Crystal, Space group, System, Functional, Result, lab value
C₁₄H₈AuP₆O₂, "P1̄, No. 2", pressurized to 3 GPa, r2SCAN+D3(BJ), DOS near E_F (about ±0.4 eV) 0.084 states/eV per atom, -
Fe₂Y₄Cd₃, "P2/m, No. 10", FM, HISS, DOS near E_F (about ±0.4 eV) 0.517 states/eV per atom; degree of spin polarisation around E_F -4.33 %; maximum local spin moment 2.569 Bohr magnetons, -
FeCuSr₂O₃S, "P4/nmm, No. 129", -, PBEsol, DOS near E_F (about ±0.4 eV) 0.363 states/eV per atom; degree of spin polarisation around E_F -69.00 %; maximum local spin moment 3.394 Bohr magnetons, "ordered moment 3.42 μB (for Fe, 1.5 K, neutron powder diffraction)"
Au₇PdNi, "P3̄1m, No. 162", -, PBEsol, DOS near E_F (about ±0.4 eV) 0.558 states/eV per atom, -